{"compound": "ordered Ge0.625Si0.375", "space_group": "P3m1", "system": "+1.2% uniaxial strain along [1-100]", "method": "DFT-PBEsol", "remark": "doubtful: the gap is so narrow that the bands may be crossed or inverted", "theoretical VBM–CBM gap [eV]": 0.1}
{"compound": "ordered Ta0.5Nb0.5S1.5Se0.5", "space_group": "P3m1", "system": "+1.6% biaxial strain in the (0001) plane", "method": "optB88-vdW", "theoretical VBM–CBM gap [eV]": 0.0}
{"compound": "ordered Mg0.5Zn0.5Sn2O5", "space_group": "Amm2", "system": "+1% biaxial strain in the (001) plane", "method": "DFT-r2SCAN", "theoretical VBM–CBM gap [eV]": 2.0}
{"compound": "ordered In0.5Ga0.5P0.5As0.5", "space_group": "Pmm2", "method": "GW (G₀W₀@PBEsol)", "theoretical VBM–CBM gap [eV]": 0.9}
{"compound": "ordered Mg0.25Zn0.75O", "space_group": "Pm", "system": "+1.5% shear strain between [100] and [001]", "method": "HSE06@PBE", "theoretical VBM–CBM gap [eV]": 3.0, "observed": "Mg0.25Zn0.75O (alloy, P63mc): band gap = 3.83 eV (film, optical absorption)"}
{"compound": "anti-Ruddlesden-Popper Sr4Sb2O", "space_group": "I4/mmm", "method": "HSE06@PBE", "theoretical VBM–CBM gap [eV]": 1.7}
{"compound": "C (carbon)", "space_group": "Fd-3m", "method": "PW91", "theoretical VBM–CBM gap [eV]": 4.2, "observed": "band gap = 5.48 eV (diamond, CVD)"}
{"compound": "ordered W0.75Mo0.25Se2", "space_group": "Imm2", "method": "GFN1-xTB (tight binding)", "theoretical VBM–CBM gap [eV]": 1.2}
{"compound": "ordered Sn0.25Ge0.75O2", "space_group": "C2", "system": "on the lattice of SnSi3O8", "method": "HSE06@PBE", "theoretical VBM–CBM gap [eV]": 4.6}
{"compound": "ScNbO4 (scandium niobate)", "space_group": "P-4m2", "method": "DFT-HSE06", "theoretical VBM–CBM gap [eV]": 3.3, "observed": "ScNbO4 (P2/c): optical gap = 4.8 eV (from a fit with excitons, not a Tauc plot, at room temperature, by diffuse reflectance, on a powder)"}
{"compound": "P2Te3", "space_group": "Pnma", "method": "mBJ", "theoretical VBM–CBM gap [eV]": 0.2}
{"compound": "TaMoS2Se2", "system": "two-dimensional crystal", "method": "DFT (LDA)", "theoretical VBM–CBM gap [eV]": 0.0}